Simulation summary

Crystal, Space group, Method, Bulk modulus B [GPa], measured
cryolite-type Cl6Na3Sc, -, DFT (r2SCAN), 25, -
BaN10Si7, No. 7, DFT (r2SCAN), 177, -
HgO6Pt3, No. 65, DFT (r2SCAN), 218, -
matlockite-type barium fluorochloride, No. 129, DFT (r2SCAN), 47, "bulk modulus = 45 GPa (powder, high-pressure X-ray diffraction)"
BiCoO3, Pnma, r2SCAN+U, 164, -
HfSiV, No. 129, DFT (r2SCAN), 172, -
C2Tb2Te, No. 15, DFT (r2SCAN), 80, -
Ag2GeHgS2Se2, No. 5, r2SCAN+rVV10, 41, -
GeP4SiZn2, No. 82, r2SCAN+rVV10, 91, -
GdZnAlGe2, P3m1, DFT-PBEsol, 77, -
Zn2TeSe, R3m, DFT (r2SCAN), 56, -
MgTe6O13, R-3, DFT (r2SCAN), 47, -
CPV3, No. 63, DFT-PBEsol, 245, -
NScTi2, No. 65, DFT (r2SCAN), 126, -
O13Ti8, No. 148, r2SCAN+U, 162, -
BP2Rb3, No. 15, DFT (r2SCAN), 18, -